Computed values

At the r2SCAN level, TaNb2Mo2 (1 3 1) in Cmcm shows a γ_surf of 2.85 J/m2. According to r2SCANh, InSbSe in Pbam has a volume per atom of 31.8 Å³/atom. According to r2SCAN, Ti2SnO5 (0 0 1) in Pmmn has a γ_surf of 0.49 J/m2. At the HSE06 level, Cs2In2Sb3 in P21/c shows a calculated direct band gap of 1.48 eV and a bandgap calculated with spin–orbit coupling (SOC) of 1.37 eV. According to RPA, on RPBE's structures, the (112) surface of Al2AsP in P-4m2 (sites: 1) has an adsorption energy ΔE_ads of H at the random-phase approximation (RPA) level of 0.69 eV. At the r2SCAN level, the (0001) surface of Fe4CoGa2 in R-3m shows a r2SCAN E_ads(NH3, molecular) of -0.91 eV. According to r2SCAN, Sc16MgAl47 in I4/mmm has a modulus of rigidity of 81 GPa and a tensile modulus of 188 GPa. At the r2SCAN level, Pb6IrO12 in R-3 shows a crystal density of 10.11 g cm⁻³, a decomposition energy (negative if stable) of 62 meV/atom, a cohesive energy of 4.06 eV per atom and a N(EF) of 0.30 per eV per atom. At the r2SCAN level, ScMo2Al4 in I4/mmm shows an enthalpy of formation of -0.40 eV per atom. According to RPBE, HoCu2Ge2 (1 0 3) in I4/mmm has a H adsorption energy (RPBE) of 0.264 eV, a *CO adsorption energy ΔE from RPBE of -0.56 eV and a RPBE adsorption energy difference ΔE_H − ΔE_CO of 0.83 eV. At the r2SCAN+rVV10 level, CuPt-ordered In2SbAs (11-26) in R3m shows a γ_surf of 0.65 J/m2. According to r2SCAN, Nd2Ni2Al in Immm has a volume per atom of 20.0 Å³/atom. At the r2SCAN level, Zr5InBi3 (10-10) in P63/mcm shows a work function of 4.07 eV. At the r2SCAN+rVV10 level, La8P4S3 in R-3m shows a crystal density of 5.24 g cm⁻³, a decomposition energy (negative if stable) of 31 meV/atom, a cohesive energy of 5.80 eV per atom and a N(EF) of 0.51 per eV per atom. When PdCd (P4/mmm) is measured, the volume is 16.64 Å³/atom (diffraction). At the r2SCAN level, L10 PdCd shows a volume per atom of 16.9 Å³/atom. At the r2SCAN level, CaPd3Au2 in P6/mmm shows a total magnetic moment per atom of 0.00 Bohr magnetons per atom. At the r2SCAN+rVV10 level, Cs3Y3HgCd2Se9 in Cmcm shows an enthalpy of formation of -1.56 eV per atom. At the r2SCAN level, YPd in Cmcm shows a total magnetic moment per atom of 0.00 Bohr magnetons per atom. According to r2SCAN, the (21-30) surface of Ca2RhZn6 in P-3m1 has a γ_surf of 0.88 J/m2. According to r2SCAN, a dilute W solute in Hf6C5N in C2/m has an enthalpy of solution of W of 0.48 eV, a W solution enthalpy at saturation of 0.84 eV and a ΔV per W atom of -5.0 Å^3. At the r2SCAN+U+rVV10 level, tetragonal Sr2NiWO6 shows a total magnetic moment per atom of 0.00 Bohr magnetons per atom. At the r2SCAN level, Zr2MoN2 in P4/nmm shows an enthalpy of formation of -1.56 eV per atom. According to r2SCAN, Ti6O2N (2-1-11) in P-31m has a work function of 3.71 eV. At the r2SCAN level, ZrNiGa in P-62m shows a volume per atom of 15.5 Å³/atom.